| compound | symmetry | case | functional | volume [Å³ per atom] | observed |
|---|---|---|---|---|---|
| diniobium pentoxide | Pbam | - | r²SCAN | 17.2 | Nb2O5 (C2/c): volume = 11.91 Å³/atom (diffraction) |
| orthorhombic Ni$_3$Sn$_2$ | - | +1% biaxial strain parallel to (001) | PET-MAD-S 1.6 (machine-learned potential) | 15.0 | - |
| KCaCO$_3$F | P-6m2 | - | r²SCAN | 14.2 | volume = 14.34 Å³/atom (295 K, diffraction) |
| germanium carbide | P6$_3$/mmc | - | PBE+D3(BJ) | 17.6 | - |
| α-trisilicon tetranitride | - | +3% biaxial strain parallel to (0001) | PET-OMAD-S+D3(BJ) (machine-learned potential) | 10.9 | unstrained Si3N4 (P31c): volume = 10.49 Å³/atom (diffraction) |
| CuNiSeTe | R3m | - | AM05 | 17.1 | - |
| rock-salt barium monosulfide | Fm-3m | - | rSCAN | 33.0 | volume = 32.58 Å³/atom (diffraction) |
| ScIrSi3 | I4mm | - | MACE-MPA-0 (machine-learned potential) | 16.2 | - |